First-principles data

## Ru-Al compound Ru2Al3 (space group P63/mmc, hexagonal)
DFT-PBEsol results
volume per atom: 15.3 Å^3/atom

## MgZn3S3Te (space group P3m1, trigonal), +1.5% uniaxial strain along [11-20]
PBE+D3(BJ) results
volume per atom: 22.8 Å^3/atom

## SiO2 (space group P6222)
non-SCC DFTB (tight binding) results
volume per atom: 13.0 Å^3/atom
measured: volume 13.23 Å³/atom (diffraction)

## Cu2NF (space group P-4m2, tetragonal), at 15 GPa
PET-OMat-S (machine-learned potential) results
volume per atom: 10.5 Å^3/atom

## Al5InGa2Sb2As6 (space group Pm, monoclinic), -1% uniaxial strain along [010]
DFT-PBEsol results
volume per atom: 24.8 Å^3/atom

## tin silicide SnSi2 (space group I-4m2, tetragonal)
GFN1-xTB (tight binding) results
volume per atom: 25.1 Å^3/atom

## In3Al3N4As2 (space group P3m1, trigonal)
DFT (LDA) results
volume per atom: 16.3 Å^3/atom

## potassium sodium niobium oxide KNaNb2O6 (space group R3m, rhombohedral)
MACE-MPA-0 (machine-learned potential) results
volume per atom: 13.4 Å^3/atom

## CSi2 (space group P3m1)
PET-OMat-S (machine-learned potential) results
volume per atom: 12.9 Å^3/atom

## CdSbAlS4 (space group I-4, tetragonal)
PET-OMat-S (machine-learned potential) results
volume per atom: 26.3 Å^3/atom

## wurtzite MgTe
MACE-MPA-0 (machine-learned potential) results
volume per atom: 34.5 Å^3/atom
measured: volume 33.00 Å³/atom (diffraction)

## Pr2V2O7 (space group Fd-3m)
DFT-PBEsol results
volume per atom: 11.7 Å^3/atom